{"compound": "monoclinic HfS3", "space_group": "P21/m", "method": "DFT-HSE06", "calculated maximum gap around the Fermi energy [eV]": 1.977, "calculated HOMO-LUMO gap [eV]": 1.977, "measured": "band gap = 2.45 eV (monoclinic P2_1/m, single crystal, UV-VIS absorption)"}
{"compound": "monoclinic Ga6PAs5", "space_group": "Pm", "system": "Bi_As (site 3 of 5), 1 of 10 replaced", "method": "LAK", "calculated maximum gap around the Fermi energy [eV]": 0.974, "calculated HOMO-LUMO gap [eV]": 0.974}
{"compound": "rhombohedral TaLaBa2O6", "space_group": "R-3", "method": "PBE0", "calculated maximum gap around the Fermi energy [eV]": 5.931, "calculated HOMO-LUMO gap [eV]": 5.931}
{"compound": "rhombohedral Ga4In3P7", "space_group": "R3m", "system": "Al_Ga (site 4 of 4), 1 of 12 replaced", "method": "optPBE-vdW", "calculated maximum gap around the Fermi energy [eV]": 0.806, "calculated HOMO-LUMO gap [eV]": 0.806}
{"compound": "2H-WSe2", "method": "GW (G0W0 from r2SCAN)", "calculated maximum gap around the Fermi energy [eV]": 1.374, "calculated HOMO-LUMO gap [eV]": 1.374, "measured": "band gap = 1.2 eV (2H, bulk, indirect)"}
{"compound": "monoclinic Ti2HfSiO8", "space_group": "P2/m", "method": "AK13", "calculated maximum gap around the Fermi energy [eV]": 2.167, "calculated HOMO-LUMO gap [eV]": 2.167}
{"compound": "monoclinic HgCdMgS3", "space_group": "Cm", "system": "In_Hg (site 2 of 2), 1 of 4 replaced", "method": "r2SCAN+D4", "calculated maximum gap around the Fermi energy [eV]": 1.444, "calculated HOMO-LUMO gap [eV]": 0.000}
{"compound": "tetragonal CdPb4S5", "space_group": "I4", "system": "Ag_Cd, 1 of 4 replaced", "method": "DFT-PBEsol", "calculated maximum gap around the Fermi energy [eV]": 0.620, "calculated HOMO-LUMO gap [eV]": 0.000}
{"compound": "tetragonal AuRb3I2", "space_group": "I4/mmm", "method": "DFT-HSE06", "calculated maximum gap around the Fermi energy [eV]": 3.644, "calculated HOMO-LUMO gap [eV]": 3.644}
{"compound": "orthorhombic ZrGeSSe3", "space_group": "Cmc21", "system": "Ta_Zr, 1 of 6 replaced", "method": "HSE06+D3(BJ)", "remark": "doubtful: a hybrid seldom loses a moment, so this one has probably kept a false state from its start", "calculated maximum gap around the Fermi energy [eV]": 0.873, "calculated HOMO-LUMO gap [eV]": 0.000, "net spin magnetic moment per cell [μB]": 0.000, "largest on-site spin moment [μB]": 0.001}
{"compound": "tetragonal ZnMg6CaO8", "space_group": "P4/mmm", "system": "neutral Li_i, 32 atoms/cell", "method": "optB88-vdW", "calculated maximum gap around the Fermi energy [eV]": 2.696, "calculated HOMO-LUMO gap [eV]": 0.000}
{"compound": "MgCd5Te6", "space_group": "P-4m2", "system": "Se substituting for Te (site 1 of 3), 1 in 12", "method": "DFT-PBEsol", "calculated maximum gap around the Fermi energy [eV]": 0.835, "calculated HOMO-LUMO gap [eV]": 0.835}
{"compound": "tetragonal Ga4GeSb2Te", "space_group": "I-42m", "system": "P_Sb, 1 of 10 replaced", "method": "DFT-HSE06", "calculated maximum gap around the Fermi energy [eV]": 0.933, "calculated HOMO-LUMO gap [eV]": 0.933}
{"compound": "hexagonal BaSi4O9", "space_group": "P-6c2", "system": "Be_Si (4-fold site), 1 of 8 replaced", "method": "evGW0@r2SCAN", "calculated maximum gap around the Fermi energy [eV]": 3.071, "calculated HOMO-LUMO gap [eV]": 2.921}
{"compound": "monoclinic Al3GaInP5", "space_group": "Cm", "method": "evGW0@r2SCAN", "calculated maximum gap around the Fermi energy [eV]": 1.763, "calculated HOMO-LUMO gap [eV]": 1.763}
{"compound": "monoclinic V2Si2O7", "space_group": "C2/m", "system": "In_Si, 1 of 6 replaced", "method": "r2SCAN0", "remark": "doubtful: the cell isn't fully relaxed", "calculated maximum gap around the Fermi energy [eV]": 2.107, "net spin magnetic moment per cell [μB]": 11, "largest on-site spin moment [μB]": 1.638}